{"compound": "vulcanite CuTe", "space_group": "Pmmn", "measured": "volume = 22.45 Å³/atom (diffraction)", "method": "r²SCAN", "atomic volume [Å³ per atom]": 24.1}
{"compound": "SrO₂ (strontium oxide)", "space_group": "I4/mmm", "measured": "volume = 13.76 Å³/atom (diffraction)", "method": "HSEsol", "atomic volume [Å³ per atom]": 13.4}
{"compound": "Li₂B₄O₇", "space_group": "I4₁cd", "measured": "volume = 8.85 Å³/atom (diffraction)", "method": "B3LYP", "atomic volume [Å³ per atom]": 9.5}
{"compound": "HoCoO₃ (holmium cobalt oxide)", "space_group": "Pnma", "measured": "volume = 10.27 Å³/atom (diffraction)", "method": "optB86b-vdW", "atomic volume [Å³ per atom]": 10.2}